First-principles data

r²SCAN+rVV10 run on C₃H₆AuIN₂S [#14] finished: volume per atom = 13 A^3/atom; vs lab value: volume 13.27 Å³/atom (173 K, diffraction)
DFT (r2SCAN) run on ZnCoSc₂ [#123] finished: volume per atom = 17 A^3/atom